Computed values

| compound | space group | method | result | measured |
|---|---|---|---|---|
| GaP:Be (N_Be = 10^17 cm⁻³, T_growth = 1000 °C, anion share = 0.65) | - | VASP (PBEsol with hybrid band edges) | decimal logarithm of the hole number density per cubic centimetre 16.98; acceptor ionization energy E_A 0.0392 eV; μ − μ_sat -1.16 eV | - |
| BaAgAs | P-6m2 | DFT (r2SCAN) | cell volume per atom 28.0 Å³ per atom | BaAgAs (P63/mmc): volume = 27.32 Å³/atom (diffraction) |